How well do first-principles methods describe NaZn4Sb3 (P63/mmc)?

### Volume
| source | value | notes |
|---|---|---|
| r²SCAN | 24.8 Å³/atom | calculated |
| GGA-PBEsol | 24.15 Å³/atom | calculated |
| r²SCAN+rVV10 | 24.26 Å³/atom | calculated |
| lab | 24.94 Å³/atom | 295 K, diffraction |